Compound & Space group & Case & Method & Remark & Result & expt. \\
\hline
CGe$_{2}$SnZr$_{2}$ & I$\bar{4}$m2 & (001) plane strained biaxially by -1.5% & LAK & - & density of states within about 0.2 eV of the Fermi level 0.397 states/eV per atom; mean in-plane stress, positive in tension -1.374 GPa & - \\
ordered Hf$_{0.5}$Zr$_{0.5}$N & P$\bar{6}$m2 & -0.75% [1$\bar{1}$00] uniaxial strain & PET-OMAD-S (machine-learned potential) & - & energy relative to the unstrained cell 0.804 meV/atom; uniaxial stress, positive in tension -2.957 GPa & - \\
ordered In$_{0.5}$Ga$_{0.5}$As & R$\bar{3}$m & (0001) plane strained biaxially by -1.6% & GGA-PBE & - & volume 21 Å³ per atom & - \\
cubic strontium stannate & - & - & GGA-PBEsol & doubtful & static dielectric constant 77 & SrSnO3 (Pnma): static permittivity = 12 (ceramic) \\
beta-potassium carbonate & - & uniaxial ε_[010] = +1.5%, ε$_{⊥}$ = 0 & r²SCAN+rVV10 & - & theoretical band gap 4.5 eV & - \\
ordered Na$_{0.5}$Li$_{0.5}$CuSe & Immm & (001) plane strained biaxially by -1% & PET-OMat-S+D3(BJ) (machine-learned potential) & - & energy relative to the unstrained cell 0.519 meV/atom; mean in-plane stress, positive in tension -0.351 GPa & - \\
AuLiO$_{8}$Re$_{2}$ & I$\bar{4}$ & - & GGA-PBEsol & - & mean electron effective mass 0.72 electron masses & - \\
α-quartz GeO2 & P3221 & - & GGA-PBE & - & volume 14 Å³ per atom & volume = 13.54 Å³/atom (298 K, diffraction) \\
InLiY$_{6}$ & P$\bar{6}$m2 & - & PET-MAD-S 1.6 (machine-learned potential) & - & elastic constant C44 15.16 GPa & - \\
NTaV & P4/nmm & - & PET-MAD-S 1.6 (machine-learned potential) & - & formation energy -1.0 eV per atom & - \\
ordered ZnS$_{0.25}$Te$_{0.5}$Se$_{0.25}$ & Pmm2 & - & Stillinger-Weber (force field) & - & lowest optical phonon at the zone centre (negative if imaginary) 70.42 cm⁻¹ & - \\
Ag$_{2}$AlCo & P3m1 & external pressure of 10 GPa & r²SCAN & - & density of states within about 0.2 eV of the Fermi level 0.343 states/eV per atom; mean Fermi velocity 6.270 10⁵ m/s; spin polarisation near the Fermi level -9.89 %; largest spin moment on one atom 1.554 μB & - \\